DFT (PBEsol) run on spinel Lu2CdSe4 finished: unit-cell parameter a = 11.45 Å; vs observed: a = 11.515 Å (experimental value from ICSD)